Calculated properties

r2SCAN meta-GGA predicts that orthorhombic Ag<sub>3</sub>BiTe<sub>4</sub> (Pmn2<sub>1</sub>) has a lattice parameter a of 9.096 angstrom, a unit-cell parameter b of 7.863 angstrom, a cell length c of 7.585 angstrom, a mass per unit volume of 6.385 g/cm3, an avg. NN distance r<sub>NN</sub> of 2.773 angstrom and a minimum interatomic distance of 2.744 angstrom.
r2SCAN meta-GGA gives silicon on the germanium site in rhombohedral CuGeAsS (R3m) (substitution level 1/13) a lattice parameter a of 3.838 angstrom, a cell length c of 18.79 angstrom, a doped-site bond distance d<sub>avg</sub>, averaged over the 4 nearest neighbours of 2.330 angstrom and a change in average atomic volume of -0.386 %.
r2SCAN meta-GGA gives mercury on the zinc site in hexagonal FrZnAs (P6<sub>3</sub>/mmc) (substitution level 1/8) a lattice parameter a of 4.304 angstrom, a cell length c of 12.10 angstrom, a doped-site bond distance d<sub>avg</sub>, averaged over the 3 nearest neighbours of 2.606 angstrom and a change in average atomic volume of 1.806 %.
r2SCAN meta-GGA predicts that monoclinic Au<sub>4</sub>Ag (C2/m) has a lattice parameter a of 9.152 angstrom, a unit-cell parameter b of 4.130 angstrom, a cell length c of 6.451 angstrom, a mass per unit volume of 17.02 g/cm3, an avg. NN distance r<sub>NN</sub> of 2.899 angstrom and an angle between the a and c axes of the conventional cell of 134.2 deg.
r2SCAN meta-GGA predicts that cubic Cs<sub>2</sub>KMoF<sub>6</sub> (Fm-3m) has a lattice parameter a of 9.198 angstrom. When Cs2KMoF6 (Fm-3m) is measured, a = 9.21 Å (powder, X-ray diffraction).
r2SCAN meta-GGA predicts that bromine on the sulfur site (site 2 of 3) in monoclinic Ba<sub>2</sub>Sn<sub>3</sub>S<sub>8</sub> (C2/m) (substitution level 1/16) has a lattice parameter a of 15.07 angstrom, a unit-cell parameter b of 7.882 angstrom, a cell length c of 6.572 angstrom, a doped-site bond distance d<sub>avg</sub>, averaged over the 2 nearest neighbours of 2.950 angstrom and a change in average atomic volume of 1.928 %.
r2SCAN meta-GGA predicts that Te substituting for S in Nb5S4 (I4/m) (1 in 12) has a lattice parameter a of 9.723 angstrom, a cell length c of 3.360 angstrom, a doped-site bond distance d<sub>avg</sub>, averaged over the 6 nearest neighbours of 2.828 angstrom and a change in average atomic volume of 2.035 %.
r2SCAN meta-GGA predicts that phosphorus on the germanium site in cubic VCoGe (F-43m) (substitution level 1/8) has a lattice parameter a of 5.452 angstrom, a doped-site bond distance d<sub>avg</sub>, averaged over the 4 nearest neighbours of 2.270 angstrom and a change in average atomic volume of -0.896 %.
r2SCAN+rVV10 gives zirconium on the platinum site in rhombohedral PtTe (R-3m) (substitution level 1/14) a lattice parameter a of 3.989 angstrom, a cell length c of 20.40 angstrom, a doped-site bond distance d<sub>avg</sub>, averaged over the 6 nearest neighbours of 2.782 angstrom and a change in average atomic volume of 2.166 %.
r2SCAN meta-GGA predicts that skutterudite SrRu<sub>4</sub>Sb<sub>12</sub> has a lattice parameter a of 9.356 angstrom. In experiments on it, a = 9.289 Å (powder, X-ray diffraction).
r2SCAN meta-GGA gives Ag substituting for In in In2S3 (R-3c) (1 in 16) a lattice parameter a of 6.593 angstrom, a cell length c of 17.71 angstrom, a doped-site bond distance d<sub>avg</sub>, averaged over the 6 nearest neighbours of 2.609 angstrom and a change in average atomic volume of -0.345 %.
DFT (PBEsol) gives lead on the vanadium site in L12 VPd<sub>3</sub> (x_Pb = 25%) (remark: not the ground state) a lattice parameter a of 3.888 angstrom, a doped-site bond distance d<sub>avg</sub>, averaged over the 12 nearest neighbours of 2.818 angstrom and a change in average atomic volume of 4.001 %.
r2SCAN meta-GGA gives germanium on the indium site (site 1 of 3) in hexagonal Pt<sub>3</sub>In<sub>2</sub> (P6<sub>3</sub>/mmc) (substitution level 1/16) a lattice parameter a of 5.610 angstrom, a cell length c of 13.76 angstrom, a doped-site bond distance d<sub>avg</sub>, averaged over the 6 nearest neighbours of 2.607 angstrom and a change in average atomic volume of -0.593 %.
r2SCAN+rVV10 gives Cu substituting for Nb (site 2 of 2) in NbSe2 (P63/mmc) (1 in 12) a lattice parameter a of 3.481 angstrom, a cell length c of 25.04 angstrom, a doped-site bond distance d<sub>avg</sub>, averaged over the 6 nearest neighbours of 2.639 angstrom and a change in average atomic volume of -0.127 %.
r2SCAN meta-GGA gives aluminum on the magnesium site (next to 3 Ir and 5 Rh) in rhombohedral Mg<sub>4</sub>IrRh<sub>3</sub> (R-3m) (substitution level 1/16) a lattice parameter a of 4.358 angstrom, a cell length c of 21.37 angstrom, a doped-site bond distance d<sub>avg</sub>, averaged over the 8 nearest neighbours of 2.604 angstrom and a change in average atomic volume of -0.775 %.
r2SCAN meta-GGA predicts that Zr2Ni3CuGa2 (P3m1) has a lattice parameter a of 4.095 angstrom, a cell length c of 8.031 angstrom, a mass per unit volume of 7.996 g/cm3, an avg. NN distance r<sub>NN</sub> of 2.502 angstrom and a minimum interatomic distance of 2.418 angstrom.
r2SCAN meta-GGA gives I substituting for Te (site 1 of 5) in Cd8Se3Te5 (P3m1) (20% I) a lattice parameter a of 4.523 angstrom, a cell length c of 30.55 angstrom, a doped-site bond distance d<sub>avg</sub>, averaged over the 4 nearest neighbours of 3.105 angstrom and a change in average atomic volume of 3.053 %.
DFT (PBEsol) predicts that In2PSb (P3m1) has a lattice parameter a of 4.369 angstrom and a cell length c of 21.64 angstrom.
r2SCAN meta-GGA predicts that zirconium on the hafnium site in tetragonal hafnium diantimonide (HfSb<sub>2</sub>) (I4/mcm) (substitution level 1/8) has a lattice parameter a of 6.814 angstrom, a cell length c of 6.189 angstrom, a doped-site bond distance d<sub>avg</sub>, averaged over the 10 nearest neighbours of 3.051 angstrom and a change in average atomic volume of 0.276 %.
r2SCAN meta-GGA predicts that chlorine on the sulfur site (next to 4 Cd) in monoclinic Cd<sub>5</sub>HgS<sub>6</sub> (P2) (substitution level 1/12) has a lattice parameter a of 5.946 angstrom, a unit-cell parameter b of 5.950 angstrom, a cell length c of 9.395 angstrom, a doped-site bond distance d<sub>avg</sub>, averaged over the 4 nearest neighbours of 2.782 angstrom and a change in average atomic volume of 2.544 %.
r2SCAN+rVV10 gives phosphorus on the sulfur site (site 1 of 2) in monoclinic Ge<sub>3</sub>S<sub>2</sub>Se (P2<sub>1</sub>/m) (x_P = 12.5%) a lattice parameter a of 5.675 angstrom, a unit-cell parameter b of 3.614 angstrom, a cell length c of 12.83 angstrom, a doped-site bond distance d<sub>avg</sub>, averaged over the 3 nearest neighbours of 2.441 angstrom and a change in average atomic volume of -0.306 %.
DFT (PBEsol) gives Sn5Ge2Si9 (P1) a lattice parameter a of 4.032 angstrom, a unit-cell parameter b of 7.191 angstrom and a cell length c of 14.01 angstrom.
DFT (PBEsol) predicts that trigonal Ga<sub>3</sub>PSb<sub>2</sub> (P3m1) has a lattice parameter a of 4.168 angstrom and a cell length c of 10.23 angstrom.
r2SCAN meta-GGA gives sulfur on the nitrogen site in tetragonal SrTaNO<sub>2</sub> (I4cm) (substitution level 1/8) a lattice parameter a of 5.608 angstrom, a cell length c of 8.558 angstrom, an average distance from the dopant site to its nearest neighbor of 2.463 angstrom and a change in average atomic volume of 2.158 %.